Within PBEsol, ordered Ta0.5Nb0.5N (P-6m2, hexagonal) is found to have a density ρ of 11.77 g/cm3, a mean distance to the closest neighbouring atom of 2.214 Å, an a of 2.929 Å, a cell length c of 5.731 Å and an average nearest-neighbor distance at the 6-coordinate N site of 2.216 Å.
AuCu3-type Pd3Y was studied in PET-OMAD-S (machine-learned potential), where its V/N equals 16.7 Å^3/atom. In the lab, it shows a volume of 16.74 Å³/atom (diffraction).